compound  space group  system  measured  method  remark  result
VNb2CN2  I4mm  -  -  PBE  -  magnetic moment 0.15 Bohr magnetons per atom
tetragonal CrTiN₂  P4/mmm  ε_[001] = +3.6%, uniaxial  -  PBE  -  magnetic moment 0.61 Bohr magnetons per atom
monoclinic Cd₃ZnS₂Se₂  Cm  -  -  LDA  -  cell volume per atom 24.6 Å^3/atom
hexagonal SiGe  P6₃mc  biaxial ε_∥ = -4.5%, (112̄0) plane  -  GFN1-xTB (tight binding)  -  elastic strain energy 40.13 meV/atom; average in-plane stress (σ_xx + σ_yy)/2 (tensile > 0) -5.739 GPa
Ta5Nb5Si6  I-4  +1.6% biaxial strain in the (001) plane  -  AM05  -  density of states within about 0.4 eV of the Fermi energy 0.410 states/eV per atom
orthorhombic In₃GaPSb₃  Pmm2  -  -  PET-OMAD-S (machine-learned potential)  -  bulk modulus K 47 GPa
hexagonal TiNbCo₆  P6̄m2  -  -  PBEsol  doubtful  density of states within about 0.2 eV of the Fermi energy 1.321 states/eV per atom; largest atomic spin magnetic moment 0.920 μB
Ca3Ag2  P4/mbm  -  -  SevenNet-l3i5 (machine-learned potential)  -  bulk modulus K 33 GPa
wurtzite HgTe  -  -  HgTe (F-43m): volume 34.01 Å³/atom (diffraction)  PBEsol  -  cell volume per atom 34.6 Å^3/atom
Bi₄SeTe₅  -  two-dimensional structure, uniaxial ΔL/L_0 = +3.6% along the in-plane direction orthogonal to a shortest lattice vector  -  HSE06@PBE  -  electron affinity (EA) 4.55 eV
cubic TaAg₃  Pm3̄m  ε_[111] = -1.5%, uniaxial  -  AM05  -  cell volume per atom 17.0 Å^3/atom
tetragonal Ag₃In₄  I4/mmm  under biaxial strain of +3% in the (001) plane, other dimensions fixed  -  LDA  -  density of states within about 0.2 eV of the Fermi energy 0.337 states/eV per atom; elastic strain energy 14.93 meV/atom; average in-plane stress (σ_xx + σ_yy)/2 (tensile > 0) 3.744 GPa